Task: estimate the HSE06 hybrid DFT result for Pb8S5Se3 (Cm) (Cm order with 42% unlike pairs).
Answer: calculated direct gap Eg,dir 0.855 eV

Task: estimate the DFT (PBEsol) result for GaAl₄As₄Sb (#44) ((001) biaxial strain, ε∥ = +1.5%, ε⊥ = 0).
Answer: calculated direct gap Eg,dir 0.777 eV

Task: estimate the r2SCAN+D3(BJ) result for AsN₂F₅ (#71) (remark: doubtful: two programs disagree under rev-vdW-DF2).
Answer: calculated direct gap Eg,dir 5.101 eV

Q: What does HSE06 hybrid DFT give for AuVF₆ (#148) (ε_[0001] = +1%, uniaxial)?
A: The calculated direct gap Eg,dir is 2.022 eV, the strain-induced change in total energy is -0.074 meV per atom and the uniaxial stress σ (positive in tension) is 0.078 GPa.

Q: What does HSE06+D3(BJ) give for C₃₄H₂₆ (#2) (pressurized to 1.5 GPa)?
A: The calculated direct gap Eg,dir is 2.522 eV.

Q: What does HSE06+D3 give for BiN₂F₅ (#71) ((100) biaxial strain, ε∥ = +3%, ε⊥ = 0)?
A: The calculated direct gap Eg,dir is 4.687 eV, the strain-induced change in total energy is -0.574 meV per atom and the half-trace of the in-plane stress tensor (compression negative) is 0.355 GPa.

Task: estimate the HSE06+D3(BJ) result for C₂₀H₁₇N₃O₃ (#1).
Answer: calculated direct gap Eg,dir 4.144 eV

Task: estimate the HSE06 hybrid DFT result for Mg₂Zn₃Se₃Te₂ (#160) (pressurized to 1 GPa).
Answer: calculated direct gap Eg,dir 1.471 eV

Q: What does mBJ give for ZnHfO3 (R-3) (at 6 GPa)?
A: The calculated direct gap Eg,dir is 6.037 eV.

Task: estimate the r2SCAN+D3(BJ) result for C₃H₃IN₂O₃ (#11) (pressurized to 3 GPa).
Answer: calculated direct gap Eg,dir 2.617 eV

Task: estimate the HSE06 hybrid DFT result for CsPbI₃ (#127).
Answer: calculated direct gap Eg,dir 2.112 eV

Q: What does HSE06+D3(BJ) give for C₂H₆Cl₅TaTe (#36) (pressurized to 3 GPa)?
A: The calculated direct gap Eg,dir is 2.537 eV and the hole effective mass (harmonic mean over directions) is 1.245 m0.

Q: What does WC give for Ba2CdSe2F2 (P-4m2) (+3.6% shear strain between [100] and [001])?
A: The calculated direct gap Eg,dir is 1.847 eV.

Q: What does HSE06+D3 give for C2H6Cd (P21/c)?
A: The calculated direct gap Eg,dir is 4.979 eV.

Task: estimate the rVV10 result for C₆H₈As₂ (#14) (pressurized to 4 GPa).
Answer: calculated direct gap Eg,dir 0.876 eV

Task: estimate the HSE12s result for SrCu₂SiS₄ (#112) (pressurized to 6 GPa).
Answer: calculated direct gap Eg,dir 2.216 eV
Experiment gives SrCu2SiS4 (P31) at ambient pressure a smallest direct gap of 3.4 eV (powder, diffuse reflectance).

Task: estimate the r2SCAN meta-GGA result for PbSe (#217).
Answer: calculated direct gap Eg,dir 2.403 eV
In the lab, PbSe (rocksalt, Fm-3m) shows a smallest direct gap of 0.29 eV (300 K, direct).

Task: estimate the PBE0-1/3 result for HgScAlSe₂Te₂ (#5).
Answer: calculated direct gap Eg,dir 3.113 eV

Task: estimate the r2SCAN meta-GGA result for Mg3AsCl3 (Pm).
Answer: calculated direct gap Eg,dir 2.062 eV

Task: estimate the WC result for ZnTa₂O₆ (#136).
Answer: calculated direct gap Eg,dir 2.801 eV
Measurements on ZnTa2O6 (Pbcn) find a band gap of 4.36 eV.

Task: estimate the r2SCAN+rVV10 result for In₃GaTeSe₃ (#160) (ε_[112̄0] = -2.4%, uniaxial).
Answer: calculated direct gap Eg,dir 0.372 eV

Q: What does DFT (PBEsol) give for PbS (#160)?
A: The calculated direct gap Eg,dir is 1.514 eV.
Experiment gives PbS (rocksalt, Fm-3m) a smallest direct gap of 0.41 eV (300 K, direct).

Task: estimate the HSE06 hybrid DFT result for Mg₂CuAlS₄ (#121) (same cell size and shape as Mg₂CuAlSe₄).
Answer: calculated direct gap Eg,dir 2.852 eV

Task: estimate the r2SCAN meta-GGA result for KLaSn₂O₆ (#123) (ε_[100] = -2.4%, uniaxial).
Answer: calculated direct gap Eg,dir 2.980 eV

Q: What does HSE06 hybrid DFT give for InB₃P₃As (#8) (pressurized to 2 GPa)?
A: The calculated direct gap Eg,dir is 0.878 eV.

Task: estimate the evGW0@r2SCAN result for Ca₄ZnTe₄S (#71).
Answer: calculated direct gap Eg,dir 2.603 eV

Task: estimate the MS2 result for Kr (#194) (pressurized to 0.5 GPa).
Answer: calculated direct gap Eg,dir 8.089 eV
In experiments on Kr (Fm-3m) at ambient pressure, the band gap is 11.6 eV (exciton series limit in absorption and reflection).

Q: What does HSE06 hybrid DFT give for MgCdHg4S6 (Cm) (+0.8% uniaxial strain along [100])?
A: The calculated direct gap Eg,dir is 1.368 eV, the strain-induced change in total energy is 0.247 meV per atom and the uniaxial stress σ (positive in tension) is 0.417 GPa.

Task: estimate the HSE06 hybrid DFT result for RbMgBiCl₆ (#149) (pressurized to 3 GPa).
Answer: calculated direct gap Eg,dir 4.984 eV and median optical transition energy 10.28 eV

Task: estimate the rev-vdW-DF2 result for RbAsF₄ (#5).
Answer: calculated direct gap Eg,dir 4.820 eV

Q: What does HISS+SOC give for AgInS₂ (#166)?
A: The calculated direct gap Eg,dir is 1.307 eV.
As measured, AgInS2 (I-42d) has a band gap of 1.87 eV (300 K).

Q: What does CAM-B3LYP give for Hf₂ZrGeO₈ (#12)?
A: The calculated direct gap Eg,dir is 7.226 eV.